* Z-phase TaCrN, (100) biaxial strain, ε = +0.5%: HSE06 hybrid DFT calculated band gap 0.0 eV
* Hg2AsI2 in P-1: TASK calculated band gap 2.3 eV
* Zr₅CN₄ in P-6m2: TM calculated band gap 0.0 eV
* BaRh₂GeAs in I4mm: HSE06 hybrid DFT calculated band gap 0.0 eV
* Sr₂GeS₄ in P2₁/m: r²SCAN+rVV10 calculated band gap 2.8 eV
* beta-gallium monosulfide, +2.25% [0001] uniaxial strain: DD-r²SCANH calculated band gap 2.9 eV; vs measured: unstrained GaS (P63/mmc): band gap = 2.5 eV
* ferroelectric lithium metatantalate in R3c: HSE06 hybrid DFT calculated band gap 5.4 eV; vs measured: band gap = 4.7 eV
* Pb₇SnS₈ in P4/mmm: mBJ calculated band gap 0.6 eV
* TiCuAl2 in I-4m2: r2SCAN meta-GGA calculated band gap 0.0 eV
* ordered Ba₀.₇₅Sr₀.₂₅HfO₃ in Amm2, (001) biaxial strain, ε = +2.4%: DFT (PBEsol) calculated band gap 3.5 eV
* ZnAlAsO in Pca2₁: GW (G0W0@r²SCAN) calculated band gap 1.6 eV
* Hf₂Sn in Cmmm: HSE06 hybrid DFT calculated band gap 0.0 eV
* Mg₂Zn₄Se₄STe in P1: HSE06 hybrid DFT calculated band gap 2.7 eV
* Ta₃Nb₃Cd₃Ag in Amm2: HSE06 hybrid DFT calculated band gap 0.0 eV
* ordered Ba₀.₅Sr₁.₅MgP₂ in Cm: evGW@r²SCAN calculated band gap 2.1 eV
* Zr₂BTe in R-3m: HSE12s calculated band gap 0.0 eV
* tungsten diarsenide (WAs₂) in P6₃/mmc: DFT (PBEsol) calculated band gap 0.0 eV
* Na₄AgI₅ in Immm: B3PW91 calculated band gap 3.8 eV
* Bi2O2Se in I4/mmm, +3% biaxial strain in the (100) plane: HISS calculated band gap 1.2 eV
* Cd2Sn2AsP3 in C2: GW (G0W0@HSE06) calculated band gap 1.0 eV
* ordered In₀.₂Ga₀.₆Al₀.₂N in R3m, (0001) biaxial strain, ε = -0.8%: r²SCAN+D4+SOC calculated band gap 1.2 eV
* ZnCdSe2 in Cmmm: HSE06 hybrid DFT calculated band gap 1.9 eV; vs measured: ZnCdSe2 (alloy, F-43m): band gap = 2.1 eV (experimental value quoted from Adachi's 2009 compilation)
* SrYSi₄ in I-4m2: WC calculated band gap 0.0 eV
* CuAgAl2O4 in I-4: HISS calculated band gap 2.6 eV
* As₃PSe₆ in Pm, at the lattice parameters of As₃PTe₆: HSE12s calculated band gap 0.6 eV
* SnPb₅Se₆ in P-31m: r²SCAN+rVV10 calculated band gap 0.0 eV
* Na₂CsNbO₄ in I-42m: DFT-LDA calculated band gap 3.7 eV
* PbHgS₂ in Pmc2₁, at the lattice parameters of CdHgS₂: GW (G0W0@PBEsol) calculated band gap 1.4 eV
* CsKLi2ZrSe4 in P2, -3% uniaxial strain along [100], other dimensions held: DFT-LDA calculated band gap 2.3 eV
* AlBNP in Pmc2₁: HSE12s calculated band gap 1.6 eV
* CuAgIn₂Se₂Te₂ in P1, shear strain of +0.75% between the [010] and [100] directions: r2SCAN meta-GGA calculated band gap 0.3 eV
* Na2LaBiS4 in P2/m, +1% uniaxial strain along [100]: HSE06 hybrid DFT calculated band gap 2.6 eV